Calculated properties

Al4 S2 Se1 Te1 (R3m) (at 1 GPa) was studied in r2SCAN+rVV10+SOC, where its volume per atom equals 24.1 A^3/atom.
Within DFT-LDA, Cd2 Se1 Te3 Zn2 (R3m) is found to have a volume per atom of 29.0 A^3/atom.
Mg2 S6 Sc1 W1 (R3) was studied in HISS, where its volume per atom equals 19.5 A^3/atom.
Within MS-B86bl, Ge1 Si3 Ti1 W1 (P4/mmm) is found to have a volume per atom of 14.2 A^3/atom.
Within HSE12, Ba1 Ca1 Sn1 (P4/nmm) is found to have a volume per atom of 39.1 A^3/atom.
wolframite InTaO4 (P2/c) was studied in MS-B86bl, where its volume per atom equals 12.4 A^3/atom. In the lab, it shows a volume of 11.98 Å³/atom (diffraction).
Within r2SCAN meta-GGA, K1 S3 Tl1 (Cmc2<sub>1</sub>) is found to have a volume per atom of 27.0 A^3/atom.
Al2 At3 (I4<sub>1</sub>/amd) was studied in DFT-LDA, where its volume per atom equals 35.1 A^3/atom.
Within GFN1-xTB (tight binding), Ge4 Si3 Sn1 (R3m) is found to have a volume per atom of 24.2 A^3/atom.
Au1 Bi1 Rb2 (Cmcm) was studied in DFT (PBEsol), where its volume per atom equals 38.2 A^3/atom.
Within DFT-LDA, H<sub>4</sub>NF-III is found to have a volume per atom of 5.3 A^3/atom. As measured, H4NF (P63mc) has a volume of 10.17 Å³/atom (diffraction).
Within HSE06 hybrid DFT, As2 Hf1 Mg1 (C2/m) is found to have a volume per atom of 20.5 A^3/atom.
TaS2 (R-3m) was studied in optB86b-vdW, where its volume per atom equals 19.6 A^3/atom. Measurements on TaS2 (Fmm2) find a volume of 35.06 Å³/atom (diffraction).
BiInSe2 (R3m) was studied in r2SCAN meta-GGA, where its volume per atom equals 30.3 A^3/atom.
Within DFT (PBEsol), Al1 Ba3 O1 (Pm-3m) is found to have a volume per atom of 31.2 A^3/atom.
Mg1 S2 Sr1 (P4/mmm) was studied in r2SCAN+D4, where its volume per atom equals 23.1 A^3/atom.